DFT results

1. Mg2SnGeP4 (I-4): r²SCAN unit-cell parameter a 5.827 Å, length of lattice vector c 11.09 Å, calculated density 3.211 g/cm3, mean NN distance 2.411 Å, average distance from P to its 4 nearest neighbors 2.486 Å
2. RbCdClBr2 (P21/m, monoclinic), +0.75% (001) biaxial strain: r²SCAN unit-cell parameter a 8.737 Å, lattice parameter b 4.297 Å, length of lattice vector c 8.913 Å, calculated density 3.973 g/cm3, mean NN distance 2.754 Å, shortest Br–neighbor distance in the first coordination shell 2.773 Å
3. Sc2Se2Te (Immm, orthorhombic): r²SCAN unit-cell parameter a 3.978 Å, lattice parameter b 5.370 Å, length of lattice vector c 12.66 Å, calculated density 4.611 g/cm3, mean NN distance 2.738 Å
4. NbCdI4 (C2/m): r2SCAN+D3(BJ) unit-cell parameter a 14.98 Å, lattice parameter b 3.894 Å, length of lattice vector c 7.762 Å, calculated density 5.842 g/cm3, mean NN distance 2.859 Å, conventional unit cell angle β 116.5 °
5. SrCaSi (P42/mmc, tetragonal): r²SCAN unit-cell parameter a 5.246 Å, length of lattice vector c 7.405 Å, calculated density 2.539 g/cm3, mean NN distance 3.210 Å
6. Ru5Ge (P2/m, monoclinic), -1% strain applied along the [010] axis: r²SCAN unit-cell parameter a 3.784 Å, lattice parameter b 3.746 Å, length of lattice vector c 6.114 Å, calculated density 11.64 g/cm3, mean NN distance 2.600 Å, shortest Ge–neighbor distance in the first coordination shell 2.662 Å
7. Bi2O2Se (I4/mmm, tetragonal), under an applied pressure of 10 GPa: r²SCAN unit-cell parameter a 3.802 Å, length of lattice vector c 11.75 Å, calculated density 10.34 g/cm3, mean NN distance 2.458 Å, shortest Se–neighbor distance in the first coordination shell 3.170 Å, longest center-to-vertex distance in the Se coordination polyhedron 3.802 Å [measured: Bi2O2Se (tetragonal layered, I4/mmm) at ambient pressure: a = 3.88, c = 12.16 Å]
8. VMo5 (Cmmm, orthorhombic): r²SCAN unit-cell parameter a 4.419 Å, lattice parameter b 9.374 Å, length of lattice vector c 4.409 Å, calculated density 9.651 g/cm3, mean NN distance 2.698 Å
9. Ti4Fe (I4/m, tetragonal): r²SCAN unit-cell parameter a 7.148 Å, length of lattice vector c 3.000 Å, calculated density 5.359 g/cm3, mean NN distance 2.551 Å, shortest Ti–neighbor distance in the first coordination shell 2.551 Å, longest center-to-vertex distance in the Ti coordination polyhedron 3.000 Å
10. LaWN3 (Pmc21): HSE unit-cell parameter a 3.935 Å, lattice parameter b 5.661 Å, length of lattice vector c 5.808 Å, calculated density 9.363 g/cm3, mean NN distance 2.002 Å, average distance from W to its 6 nearest neighbors 2.039 Å
11. GaB2N2P (I-4m2, tetragonal), -1% (110) biaxial strain: r²SCAN unit-cell parameter a 2.986 Å, length of lattice vector c 12.81 Å, calculated density 4.373 g/cm3, mean NN distance 1.775 Å, shortest B–neighbor distance in the first coordination shell 1.709 Å, longest center-to-vertex distance in the B coordination polyhedron 1.899 Å
12. Cs2KCuF6 (Fm-3m, cubic), -0.8% (111) biaxial strain: HSE unit-cell parameter a 9.001 Å, calculated density 4.394 g/cm3, mean NN distance 2.226 Å, shortest Cs–neighbor distance in the first coordination shell 3.185 Å, longest center-to-vertex distance in the Cs coordination polyhedron 3.236 Å, (111) out-of-plane strain 0.741 % [measured: unstrained Cs2KCuF6 (Fm-3m): a = 8.894 Å (diffraction)]